Computed values

C₅MoTa₂Zr₂(0 1 0) surface (space group No. 44), thickness t = 6.8 Å
functional: PET-OMat-S (machine-learned potential)
specific surface energy: 1.28 J m⁻²

CuEuGa₂Zn (space group No. 24)
functional: HSE06
remark: doubtful: it includes the strain energy of another functional's geometry
E_form: -0.32 eV per atom

AlOs, (110) slab, ~11 Å thick, outermost Os replaced by Ir
functional: r2SCAN
work function φ: 4.99 eV

NaHF2 (space group R-3m), Mg substituting for Na, 1 in 8
functional: r2SCAN
lattice parameter along the a axis: 3.443 angstrom
cell length c: 13.55 angstrom
⟨dNN⟩ (dopant site, 6-fold coordination): 2.011 angstrom
per-atom volume change ΔV/V0: 1.250 %

Cu₃Zr(0001) surface (space group No. 194), thickness t = 10.4 Å
functional: MS0
work function φ: 4.19 eV

Bi₃InSe₆ (space group No. 36), Sn-on-In substitution, substitution level 1/4
functional: LDA
calculated widest gap in the density of states around EF: 0.592 eV
calculated occupied-unoccupied gap: 0.000 eV
measured: Bi1.5In0.5Se3 (alloy, R-3m): band gap = 0.6 eV (film, optical)

CaPPt(11-20) surface (space group No. 194), thickness t = 8.0 Å
functional: PBEsol
work function φ: 3.97 eV

Mo₂S₈TiV (space group No. 156), P-on-S substitution (site 2 of 8), substitution level 1/24
functional: r2SCAN
remark: doubtful: it includes the strain energy of another functional's geometry
energy of substitution: 2.05 eV

Mg₂ScZn(1 0 0) surface (space group No. 139), thickness t = 9.0 Å
functional: PBEsol
density of states N(E) averaged over approximately EF ± 0.2 eV: 0.655 states/eV per atom

PtSn₃Sr₃ (space group No. 2), Sb-on-Sn substitution (next to 1 Pt and 1 Sn), substitution level 1/12
functional: r2SCAN
lattice parameter along the a axis: 4.832 angstrom
lattice constant b: 6.364 angstrom
cell length c: 15.11 angstrom
⟨dNN⟩ (dopant site, 2-fold coordination): 2.898 angstrom
per-atom volume change ΔV/V0: -0.234 %

Co₅Ni₆Pd(0 1 0) surface (space group No. 65), thickness t = 5.2 Å
functional: r2SCAN
specific surface energy: 2.53 J m⁻²

ZrAu2Al2 (space group P4/nmm)
functional: PET-OMat-S (machine-learned potential)
lowest optical-branch frequency at the BZ center (negative for an imaginary mode): 41.14 1/cm

C (space group Fd-3m), Ga substituting for C, 1 in 54
functional: v2-sregTM
remark: doubtful: the moment doesn't fit the electron count, so bands are partly filled on this k-mesh
calculated widest gap in the density of states around EF: 3.050 eV
calculated occupied-unoccupied gap: 0.000 eV
measured: undoped C (diamond, Fd-3m): band gap = 5.6 eV

Al2BP3 (space group Cm), neutral B vacancy (site 2 of 2), 72-atom cell, from the pure elements
functional: HSE06
remark: doubtful: it includes the strain energy of another functional's geometry
formation energy E_f: 3.37 eV

AlCrCu(1 0 1) surface (space group No. 129), thickness t = 8.3 Å
functional: r²SCAN+rVV10
density of states N(E) averaged over approximately EF ± 0.2 eV: 0.590 states/eV per atom

CrFe₂Rh(1 0 0) surface (space group No. 139), thickness t = 3.6 Å
functional: PBEsol
density of states N(E) averaged over approximately EF ± 0.2 eV: 1.623 states/eV per atom
degree of spin polarisation around EF: 19.66 %
largest on-site spin moment: 1.906 μB

AlCu₄GaNi₆ (space group No. 12)
functional: SevenNet-l3i5 (machine-learned potential)
Debye characteristic temperature from elastic data: 294.9 K

SnGe7C2 (space group I-4m2), neutral Ge-on-C antisite, 50-atom cell
functional: GFN1-xTB (tight binding)
density of states N(E) averaged over approximately EF ± 0.4 eV: 0.222 states/eV per atom

Ni4ZnO5, (001) film, about 7 Å thick ({110} on the underlying cubic axes), with Fe for the outermost Ni
functional: PBEsol+DMFT
largest screened d-shell local moment in the paramagnetic phase: 3.838 μB
largest instantaneous d-electron local moment: 3.860 μB

GaPd₂SiSr(1 0 0) surface (space group No. 129), thickness t = 8.6 Å
functional: HSE03
work function φ: 3.54 eV

hexagonal WSi2 (space group P6222), Sn substituting for Si, 5.56% Sn
functional: HSE06
calculated widest gap in the density of states around EF: 0.326 eV
calculated occupied-unoccupied gap: 0.326 eV
measured: WSi2 (hexagonal, P6222): band gap = 0.4 eV (film, thermal gap from intrinsic region above 800 K, metastable phase, sheet resistivity vs temperature)

AcClS(1 1 0) surface (space group No. 216), thickness t = 22.1 Å
functional: HSE06
calculated smallest direct gap: 4.178 eV

CaCl₄Mn (space group No. 10), two-dimensional structure, 1L
functional: rVV10
cleavage energy: 0.22 J m⁻²

CCrHfN (space group No. 123), P-on-C substitution, substitution level 1/8
functional: PBEsol
energy of substitution: 1.18 eV